a film of rhombohedral CdCN2 (11-20) on tetragonal BaTiO3 (110) was studied in r2SCAN+rVV10, where its work of separation equals 1.11 J/m², its shortest distance across equals 2.11 Å and its interface dipole equals -0.132 eV. hexagonal ZrB2 (0001) deposited on hexagonal Li3P (0001) was studied in r2SCAN+rVV10 with HSE06 band edges (remark: this method failed a lab check: a barrier's change between two metals on one substrate), where its electron barrier equals 0.884 eV and its hole barrier equals 0.401 eV. a film of cubic NbO (100) on fcc Cu (100), fit 4 was studied in r2SCAN+rVV10, where its work of separation equals 3.01 J/m², its shortest distance across equals 2.52 Å and its contact potential equals -1.58 eV. In experiments on CaBi2Ta2O9 (Cmc21), the volume is 13.21 Å³/atom (diffraction). Within r²SCAN, orthorhombic calcium bismuth tantalate (CaBi2Ta2O9) (Cmc21, orthorhombic) is found to have a volume of 13 Å³/atom.